SnC [R3m]; HSE06; calculated band gap 1.49 eV
Ba4ICl7 [Pm]; PET-OMat-S (machine-learned potential); volume 32.1 Å³ per atom
purple plague (Al₂Au) [Fm3̄m, No. 225]; rSCAN; volume 18.1 Å³ per atom [measured: volume 18.00 Å³/atom (diffraction)]
SnSi₃ [P3m1, No. 156], +1.6% biaxial strain in the (0001) plane; PET-OMAD-S (machine-learned potential); energy relative to the unstrained cell 5.373 meV/atom; mean in-plane stress, positive in tension 2.283 GPa
W₅Mo₂ [I4/mmm, No. 139], +1.2% biaxial strain in the (001) plane; PBE; volume 16.3 Å³ per atom
MnRu [Pm-3m]; PET-OMat-S (machine-learned potential); volume 13.4 Å³ per atom
Ti2S3Se, sheet, on the lattice of Mo2S3Se; WC; calculated band gap 0.00 eV
B20 cobalt monosilicide [P2₁3, No. 198], +3% shear strain between [001] and [110]; PBE; lowest optical phonon at the zone centre (negative if imaginary) 187.1 cm⁻¹
Ca₂ZrRuO₆ [C2/m, No. 12]; PBE; net magnetic moment 0.20 μB per atom
PbCdS₂ [P4/mmm, No. 123]; PET-OMAD-S (machine-learned potential); volume 22.8 Å³ per atom
W₂MoGeSi₅ [Cm, No. 8], +3% uniaxial strain along [001], other dimensions held; SevenNet-0 (machine-learned potential); energy relative to the unstrained cell 9.265 meV/atom; uniaxial stress, positive in tension 6.849 GPa
TaNb₂W₃C₅ [Cm, No. 8], +1% biaxial strain in the (010) plane; r²SCAN; lattice constant a 5.473 Å; lattice constant b 9.341 Å; lattice constant c 5.422 Å; density 12.49 g/cm³; mean distance to the nearest neighbour 2.120 Å; shortest distance from C to its first shell of neighbours 2.064 Å